First-principles data

With TASK, we obtain for Ce incorporated on the Ti sublattice in alpha-PbO2-type titania (1-in-8 replacement) a calculated widest gap near the Fermi level of 2.578 eV and a calculated gap between filled and empty levels of 2.578 eV. Measurements on TiO2 (Pbcn) find a band gap of 3.18 eV (powder, nanostructure, valence-loss EELS and UV-VIS diffuse reflectance).
Calculations on a PtCu2Al(110) slab (space group F-43m) (8.4 Å thick) with HSE12s (remark: doubtful) yield a density of states within about 0.2 eV of the Fermi level of 0.234 states/eV per atom.